Calculated properties

[HSE06] SnHgS2 (R-3m), (11-20) surface, 5.4 Å film: calculated band gap = 1.53 eV
[PBEsol+DMFT] orthorhombic IrNi6Ag (Fmmm): calculated band gap = 0.00 eV
[HSE06] orthorhombic Sc8C4S2TeSe (Imm2): calculated band gap = 0.00 eV
[HISS] tetragonal SnS (I4/m): calculated band gap = 1.92 eV; vs measured: SnS (Pnma): band gap 1.06 eV (single crystal, XPS and inverse photoemission)
[HSE06] monoclinic NiAg2Cu2Ir2 (Cm): calculated band gap = 0.00 eV
[GW (G₀W₀@PBE)] tetragonal TlGaSe2(100) slab (I4/mcm), 4.0 Å film: calculated band gap = 2.30 eV; vs measured: bulk TlGaSe2 (C2/c): band gap 1.93 eV (indirect)
[r2SCAN] tetragonal Sr3BeN2O (P4/mmm): calculated band gap = 1.51 eV
[PBEsol] monoclinic K2HgCl4(001) slab (C2/m), 6.9 Å film: calculated band gap = 3.08 eV
[HSE06] SiN2 (Pa-3), (001) surface, 8.9 Å film: calculated band gap = 4.81 eV
[PBEsol] monoclinic Sc6PtSe5(010) slab (C2/m), 17.2 Å film: calculated band gap = 0.00 eV
[HSE06] α-B (R-3m): calculated band gap = 2.12 eV; vs measured: B (β-rhombohedral, R-3m): band gap 1.45 eV (indirect interband, 10B enriched, extrapolated to 0 K)
[HSE12s] orthorhombic SrAgAl2Si (Imm2): calculated band gap = 0.00 eV
[HSE03] tetragonal Cs2RhF4Cl2(100) slab (I4/mmm), 6.9 Å film: calculated band gap = 2.00 eV
[HSE06] monoclinic CsRbAg6Te4 (C2/m): calculated band gap = 2.73 eV
[LDA] Pd2PtSn2 (Cmc21), (100) surface, 6.5 Å film: calculated band gap = 0.00 eV
[HISS] tetragonal ordered Mg0.5Hg0.5Te(110) slab (I-42d), 9.1 Å film: calculated band gap = 2.50 eV
[r2SCAN+rVV10] trigonal Hf2Pd3In(10-10) slab (P-3m1), 12.0 Å film: calculated band gap = 0.00 eV
[HSE06] tetragonal BiTeS2O (P4/nmm): calculated band gap = 0.00 eV
[HSE06] cubic AcSCl(110) slab (F-43m), 17.2 Å film: calculated band gap = 4.21 eV
[HSE06] BeSiSb2 (I-42d), (110) surface, 12.3 Å film: calculated band gap = 0.57 eV
[mTASK] hexagonal La2Pd3Zn6(10-10) slab (P-62m), 19.8 Å film: calculated band gap = 0.00 eV
[HSE06] Zr4AgZn (P4/mmm), (110) surface, 6.9 Å film: calculated band gap = 0.00 eV
[PBEsol] HCdOF, film with its surfaces parallel to the (010) planes, about 11 Å thick (on the ordered crystal's own axes), with Br for the outermost F: calculated band gap = 1.26 eV
[HISS+SOC] monoclinic B3PAsSb(010) slab (Cm), 3.4 Å film: calculated band gap = 2.28 eV
[vdW-DF-cx] LiZnCl3 (C2/m), sheet, 2 layers: calculated band gap = 4.46 eV
[HSE03] L12 FePd3: calculated band gap = 0.00 eV; vs measured: band gap 0 eV (a metal, no gap)
[GW (G₀W₀@r2SCAN)] SrLiCuO2 (P-4m2): calculated band gap = 2.92 eV
[LAK] tetragonal CaIrGa6 (P4/mmm): calculated band gap = 0.00 eV
[SCAN] wolframite-type ScTaO4: calculated band gap = 4.60 eV
[PBEsol+DMFT] BaRh2GeP (I4mm): calculated band gap = 0.00 eV
[HSE06] hexagonal ZrCuSn (P-6m2): calculated band gap = 0.00 eV
[OFR2] trigonal Y3Co2 (P-3m1): calculated band gap = 0.00 eV